DFT (r2SCAN) predicts that a neutral Na vacancy in C15 NaPt2 [Fd-3m] (24-atom cell) (remark: doubtful) has a density of electronic states g(E) within roughly 0.4 eV on either side of the Fermi level of 0.444 states/eV per atom.
DFT-PBEsol gives a neutral vacancy on the Lu sublattice (V_Lu) in spinel Lu₂CdS₄ (28 atoms per supercell) (remark: doubtful: the moment doesn't fit the electron count, so bands are partly filled on this k-mesh) a total spin moment m_s of the cell of 2.15 Bohr magnetons and a maximum local spin moment of 0.422 Bohr magnetons.
DFT-PBEsol gives the tetragonal CoPt₃Ni₂(110) surface [P4/mmm, tetragonal] (7.5 Å thick layer) an E_vac − E_F of 5.33 eV.
DFT (LDA) gives the B1 RbBr(110) surface (12.4 Å thick layer) an electron affinity χ of 2.13 eV.
PBE+D3(BJ) gives a Te atom occupying a Br lattice site (Te_Br) in orthorhombic Al₂Se₂ClBr [Pmm2, orthorhombic] (at a (001) biaxial strain of -1.2% (ordered structure's axes), site fraction 1/4) a substitutional energy of 2.48 eV.
DFT-PBE gives the (11-20) surface of CuPt-ordered GaAlAs2 [R3m] (8.0 Å film) a computed minimum direct band gap of 1.511 eV.
DFT (LDA) predicts that Sr2BrCl2I [P-6m2] has a reciprocal of the direction-averaged inverse hole effective mass of 1.780 m₀ and a maximum phonon frequency at Γ (simulation cell) of 208.7 cm⁻¹.
HSEsol gives monoclinic RbAuI₃ [C2/m, monoclinic] a computed VBM–CBM gap of 0.82 eV. As measured, it has a band gap of 1.11 eV (distorted double perovskite, monoclinic, powder absorption spectroscopy).
GLLB-SC predicts that monoclinic Mg₂SnSiN₄ [Pc, monoclinic] has a computed VBM–CBM gap of 4.11 eV.
DFT-PBE predicts that rhombohedral Sr₃TiMoO₈ [R3m, rhombohedral] (remark: doubtful) has a m_e* of 4.54 m₀.
DFT-PBEsol predicts that cubic ZrOS has an E_f of -2.62 eV per atom.
SevenNet-0 (machine-learned potential) predicts that orthorhombic Pb₄Te₃Se [Pmmm, orthorhombic] has a compression modulus of 39 GPa.
DFT (LDA) predicts that a neutral vacancy on the Mg sublattice (V_Mg) in trigonal MgAl₂SiO₆ [P-3m1, trigonal] (40-site supercell, all Δμ = 0 relative to the elemental phases) (remark: doubtful: it includes the strain energy of another functional's geometry) has an E_f of 9.81 eV.
PET-MAD-S 1.6 (machine-learned potential) gives orthorhombic BaSrF₂I₂ [Imma, orthorhombic] (remark: doubtful: it relaxed to a cell whose proportions differ from the given one's by over 8%) a compression modulus of 27 GPa.
DFT (r2SCAN) predicts that cubic SrSi₂ has a computed HOMO-LUMO gap of 0.028 eV.
PBE+D3 predicts that a sheet of monoclinic BiSbSTe₂ [C2/m, monoclinic] (1L nanosheet) has a cleavage energy of 0.31 J/m^2.
revPBE predicts that monoclinic Ga₅Sb₂P₂As [Pm, monoclinic] (remark: doubtful: it includes the strain energy of another functional's geometry) has an E_f of -0.23 eV per atom.
DFT-PBE gives monoclinic CdHgGa₂Al₂Te₈ [C2, monoclinic] (remark: doubtful: it includes the strain energy of another functional's geometry) an alloy formation enthalpy from the I-4 parent compounds HgGaAlTe₄ and CdGaAlTe₄ of -0.055 meV per atom.
DFT (r2SCAN) predicts that a neutral Se vacancy (site 3 of 4) in TiSnSe4 [P3m1] (24-atom cell, from the pure elements) (remark: doubtful: it includes the strain energy of another functional's geometry) has an E_f of 1.62 eV.
DFT-PBE gives the rock-salt TiN(110) surface (7.5 Å thick layer) a surface energy σ of 2.67 J/m^2.
DFT-PBE predicts that a Fe atom occupying a Ni lattice site (Fe_Ni) (4-fold site) in rhombohedral NiGa₂O₄ [R3m, rhombohedral] (on 1 of 4 sublattice sites) has a total spin moment m_s of the cell of 2.094 Bohr magnetons and a maximum local spin moment of 3.590 Bohr magnetons.
DFT-PBEsol predicts that the rhombohedral Hf₃ZrN₄(11-20) surface [R-3m, rhombohedral] (6.4 Å thick layer) has an E_vac − E_F of 3.45 eV.
vdW-DF-cx predicts that KBi2 [Fd-3m] (remark: doubtful: the k-mesh, or the interpolation on it, may be too coarse) has an E_f of -0.42 eV per atom.
DFT (r2SCAN) gives a (111) film of CoSi₂ (approx. thickness 9 Å, Ta instead of the outermost Si) a computed VBM–CBM gap of 0.00 eV.